DFT results

Mo4Se3Te5 (Pm, No. 6) (-3% (001) biaxial strain, out-of-plane dimension fixed) was studied in HSE06@PBE, where its calculated Eg^dir equals 1.166 eV.
Experiment gives unstrained Ag2S (P21/c) a band gap of 0.92 eV. silver(I) sulfide (Cmcm, No. 63) (-1.5% (001) biaxial strain, out-of-plane dimension fixed) was studied in r²SCAN, where its calculated Eg^dir equals 1.611 eV.
Experiment gives GaSb (F-43m) at ambient pressure a band gap of 0.67 eV. Within r²SCAN, zinc-blende gallium(III) antimonide (F-43m, No. 216) (under 2 GPa) is found to have a calculated Eg^dir of 0.678 eV.
In experiments on GaP (P63mc), the band gap is 2.19 eV (nanostructure, film, 10 K, photoluminescence excitation). 2H-gallium monophosphide ((0001) plane strained biaxially by -0.5%) was studied in GW (G0W0@PBE), where its calculated Eg^dir equals 2.107 eV.